compound; symmetry; system; method; remark; calculated Eg (direct) [eV]; measured
SnGe₂Se₂Te; #156; -; HSEsol; -; 0.644; -
Ga₂NP(11-20); #156; 3.5 Å thick; PBE+D3(BJ); -; 2.316; -
polar orthorhombic hafnia; #29; -; HSE06@PBE; -; 6.581; HfO2 (phase not stated): smallest direct gap 5.9 eV
wurtzite silicon carbide; -; -; HSE06@PBE; -; 5.081; SiC (3C, F-43m): smallest direct gap 6.0 eV (298 K)
lautite (CuAsS); -; (100) facet, 11.3 Å thick; r2SCAN; -; 0.395; -
Zn₂SSe(010); #26; 13.7 Å thick; PBE0@PBE; -; 3.381; -
MoReS2Te2; Imm2; (110) surface, 10.0 Å film; RPBE; -; 0.355; -
Al₂PSb(11-20); #160; 8.3 Å thick; LAK; -; 1.654; -
Ga₂BAs₃(11-20); #156; 3.9 Å thick; PBEsol; -; 1.644; -
CdHgSSe; R3m; -; PBE+D3; doubtful: the gap is so narrow that the bands may be crossed or inverted; 0.034; -
cubic lithium sulfide(110); -; 6.1 Å thick; PBE; -; 3.353; -
6H-zinc sulphide(10-10); -; 11.1 Å thick; HSE06@PBE; -; 1.994; bulk ZnS (6H, P63mc): band gap 3.84 eV
BaMg₂P₂(11-20); #164; 11.0 Å thick; PBE+D4; -; 1.378; -
SrAl₂Si₂(11-20); #164; 8.4 Å thick; PBE; -; 0.843; -
InAl₂P₃; #36; -; r2SCAN; -; 2.315; -
PbCl2-type barium iodide(001); -; 5.4 Å thick; HSE06@PBE; -; 5.308; -
diamond cubic silicon(111); -; H-terminated 12.6 Å slab; HSEsol; -; 2.444; bulk Si (Fd-3m): smallest direct gap 3.29 eV (single crystal, 300 K, low-field Schottky-barrier electroreflectance)
LiBC; P63/mmc; (11-20) surface, 5.5 Å film; r2SCAN; -; 1.021; -
TlBiS2; R-3m; (11-20) surface, 8.2 Å film; rSCAN; -; 1.824; bulk TlBiS2 (R-3m): band gap 0.4 eV
Cd3SeTe2; Imm2; -; WC; -; 0.604; -
NaCl-type rubidium hydride(110); -; 12.6 Å thick; PBE+D3(BJ); -; 2.632; bulk RbH (Fm-3m): band gap 4.91 eV (powder, optical transmission)
galena (PbS); Fm-3m; (110) surface, 18.8 Å film; HSE06; -; 0.561; bulk PbS (rocksalt, Fm-3m): smallest direct gap 0.41 eV (300 K, direct)
CdZnSeTe(11-20); #156; 4.3 Å thick; PBEsol; -; 2.434; -
SnGe₃(100); #31; H-terminated 8.4 Å slab; PBE; -; 1.183; -